Simulation summary

| compound | space group | system | theory | remark | result | experiment |
|---|---|---|---|---|---|---|
| monoclinic PtPdNi₂Si₂Ge₂ | Pm | - | PET-OMat-S (machine-learned potential) | - | shear modulus (VRH average) 55.90 GPa; Young's modulus (Voigt–Reuss–Hill average) 148.3 GPa; maximum zone-centre phonon frequency ω_max of the modelled cell 360.2 cm⁻¹; E_mix (ref. PtPdNi₂Si₄ and PtPdNi₂Ge₄, both Pm) 28.16 meV per atom | - |
| trigonal ordered GaTe₀.₂₅Se₀.₇₅ | P3m1 | zinc-on-gallium substitution (Zn_Ga) (site 2 of 4), 1 in every 16 substituted | DFT-LDA | doubtful: it includes the strain energy of another functional's geometry | energy of substitution 0.51 eV | - |
| tetragonal MnFeNi₂ | P4/mmm | - | SevenNet-l3i5 (machine-learned potential) | - | elastic tensor component C44 110.5 GPa; Hill-averaged Poisson ratio 0.322 | - |
| trigonal Al₂InGa₃AsN₅ | P3 | - | DFT (PBE) | doubtful: it includes the strain energy of another functional's geometry | E_mix (ref. Al₂InGa₃As₆ and Al₂InGa₃N₆, both P31m) 116.4 meV per atom | - |
| Fe | Fm-3m | (001) surface, 5.1 Å film | DFT (PBEsol) | doubtful | WF 5.05 eV | Fe (Im-3m): work function 4.67 eV ((001) face) |
| rhombohedral NaBiS₂ (sodium bismuth sulfide) | R3̄m | (112̄0) surface plane, slab thickness = 4.0 Å | HSE06@PBE | - | calculated bandgap 3.06 eV | NaBiS2 (alloy, Fm-3m): band gap 1.4 eV (nanostructure, optical absorption) |
| cubic WFe₂Al | Fm3̄m | - | DFT (PBE) | not the ground state | mean atomic volume 12.5 Å³/atom | - |
| (001)-oriented monoclinic TiGeSi surface | C2/c | slab thickness = 10.9 Å | DFT (PBEsol) | doubtful: it includes the strain energy of another functional's geometry | surface energy 1.96 J/m² | - |